Simulation summary

| compound | space group | theory | remark | top zone-centre optical mode [cm-1] | experimental value |
|---|---|---|---|---|---|
| BiSbTe₃ | R3m, No. 160 | PBE+D3 | without LO-TO splitting | 157 | BiSbTe3 (alloy, R-3m): highest zone-centre phonon 155.5 cm⁻¹ (Raman) |